First-principles data

[r²SCAN] SrTaAsO₆ (P6̄c2): ΔE_f = -2.54 eV atom⁻¹
[r²SCAN+rVV10] KLaThTe₄ (I2₁2₁2₁): magnetic moment per atom = 0.00 μ_B/atom
[r²SCANh] Ba2BiO3I (P3m1): calculated E_g = 4.27 eV
[r²SCAN] wulfenite (PbMoO4) (I41/a): average volume per atom = 15.0 Å^3/atom [observed: volume = 14.88 Å³/atom (diffraction)]
[r²SCAN+D4] AuTaBr8 (P-1): density = 5.22 g/cm3, energy relative to competing phases = 16 meV per atom
[PBE] GdIrSi (Pnma): density = 11.38 g/cm3, energy relative to competing phases = 2 meV per atom, cohesive energy = 6.20 eV atom⁻¹, DOS at the Fermi level = 0.51 per eV per atom
[PBE] K2Ag4Se3 (P-4m2): average volume per atom = 44.7 Å^3/atom [observed: K2Ag4Se3 (C2/m): volume = 24.69 Å³/atom (diffraction)]
[HSE06] La₂CdThO₆ (R3̄m): average volume per atom = 17.4 Å^3/atom
[r²SCAN] CsBO₂ (cesium metaborate) (Cmc2₁): average volume per atom = 18.4 Å^3/atom [observed: CsBO2 (R-3c): volume = 18.71 Å³/atom (diffraction)]
[r²SCAN] K₂OsNbO₆ (Fm3̄m): density = 6.20 g/cm3, cohesive energy = 5.46 eV atom⁻¹
[r²SCAN+U] AgCrF₃ (P1̄): highest magnetic moment on any atom = 3.08 Bohr magnetons, saturation magnetization = 0.00 T, E(lowest non-FM order) − E(FM) = -10.5 meV per magnetic atom
[r²SCAN] Mg₄Pt₂As (P4/mmm), spin-paired calculation: ΔE_f = -0.75 eV atom⁻¹